{"compound": "B2 NiMn", "measured": "volume 13.23 Å³/atom (diffraction)", "method": "PET-OMat-S (machine-learned potential)", "V/N [Å^3/atom]": 12.4}
{"compound": "MgZnZr₂Rh₂", "space_group": "Imma", "method": "LDA", "electronic density of states near the Fermi level (within about 0.4 eV) [states/eV per atom]": 0.640}
{"compound": "WNb2C3", "space_group": "Amm2", "method": "PBEsol", "incompressibility [GPa]": 322}
{"compound": "SrBaPCl", "space_group": "P3m1", "method": "TPSSh", "calculated band-gap energy [eV]": 2.41}
{"compound": "IrSF", "space_group": "P3m1", "system": "at 4 GPa", "method": "HSE06+D3", "frequency of the lowest Γ-point optical mode (negative values denote imaginary frequencies) [cm-1]": 274.1}
{"compound": "CsRbLiAlH₆", "space_group": "P3m1", "method": "DD-r²SCANH", "calculated band-gap energy [eV]": 5.11}
{"compound": "HfSn₃Zr₄N₂", "space_group": "Fmmm", "method": "r2SCAN", "calculated band-gap energy [eV]": 0.00}
{"compound": "Ba₃Lu₄O₉", "space_group": "R32", "method": "PBEsol", "remark": "without LO-TO splitting", "highest optical phonon frequency at Γ [cm-1]": 677}
{"compound": "ScInCaSe₃", "space_group": "Cmcm", "method": "HSE06", "formation energy [eV per atom]": -1.46}
{"compound": "VRuIrPt", "space_group": "Pmmm", "method": "r2SCAN", "V/N [Å^3/atom]": 13.9}
{"compound": "NbCoCu₄", "space_group": "F4̄3m", "method": "r2SCAN", "V/N [Å^3/atom]": 12.3}
{"compound": "Hg₃Ag", "space_group": "Cmmm", "method": "HSE06", "formation energy [eV per atom]": 0.05}
{"compound": "Hg₂Zn₅S₅Te₂", "space_group": "R3m", "method": "r2SCAN", "formation energy [eV per atom]": -0.59}
{"compound": "TiAg2Sb", "space_group": "P4/mmm", "system": "on the lattice of TiCu2Sb", "method": "r2SCAN", "ab-plane ρ × λ [10⁻¹⁶ Ω m²]": 11.83, "product of resistivity and electron mean free path along the c direction [10⁻¹⁶ Ω m²]": 20.92}
{"compound": "Sc₆AlGaSi₄", "space_group": "C2/m", "method": "optB86b-vdW", "remark": "doubtful: it includes the strain energy of another functional's geometry", "formation energy [eV per atom]": -0.72}
{"compound": "Ti₂ZnAl", "space_group": "P4/mmm", "method": "PBEsol", "remark": "without LO-TO splitting", "highest optical phonon frequency at Γ [cm-1]": 314}
{"compound": "B₅As₂Sb₃", "space_group": "Imm2", "method": "r2SCAN", "CBM effective mass [mₑ]": 0.29}
{"compound": "Ge₅SSe₃Te", "space_group": "R3m", "method": "PET-OMAD-S (machine-learned potential)", "V/N [Å^3/atom]": 22.3}
{"compound": "TaW₄Mo", "space_group": "P1̄", "method": "r2SCAN", "V/N [Å^3/atom]": 16.1}
{"compound": "Ba2CaSrNb2O9", "space_group": "P-3m1", "method": "MACE-MPA-0 (machine-learned potential)", "V/N [Å^3/atom]": 16.0}
{"compound": "KTaF₆", "space_group": "R3̄", "system": "in the unit cell of TlTaF₆", "method": "PBEsol", "calculated band-gap energy [eV]": 6.61}
{"compound": "Cd₅HgSSe₅", "space_group": "R3", "method": "PET-MAD-S 1.6 (machine-learned potential)", "formation energy [eV per atom]": -0.69}
{"compound": "KNaMg2Si4O10F2", "space_group": "C2/m", "system": "-4.5% uniaxial strain along [100]", "method": "r2SCAN", "frequency of the lowest Γ-point optical mode (negative values denote imaginary frequencies) [cm-1]": 77.97, "mean clamped-ion dielectric constant": 2.375, "long-wavelength refractive index n∞ averaged over polarisation directions": 1.541}
{"compound": "Sr₄Zr₃PbO₁₂", "space_group": "P1̄", "method": "PBEsol", "Hill-averaged shear modulus GH [GPa]": 78.65, "Hill Young's modulus EH [GPa]": 200.8, "maximum zone-centre vibrational frequency of the computational cell [cm-1]": 749.7, "energy relative to the composition-weighted average of SrZrO₃ and SrPbO₃ in their Pnma forms [meV per atom]": 1.389, "ν (Hill average)": 0.277, "longitudinal sound velocity vl (polycrystalline) [km s⁻¹]": 6.448}